- PbMo2O6 (P4/mmm): DFT (PBEsol) volume 13.0 A^3/atom
- Cu3AsS4 (Pmn21): r2SCAN meta-GGA volume 18.1 A^3/atom; vs experiment: volume 18.46 Å³/atom (diffraction)
- Na2PdPt (Fm-3m): DFT-LDA volume 16.2 A^3/atom
- BCs2NaP2 (C2/m): r²SCAN+rVV10 volume 31.2 A^3/atom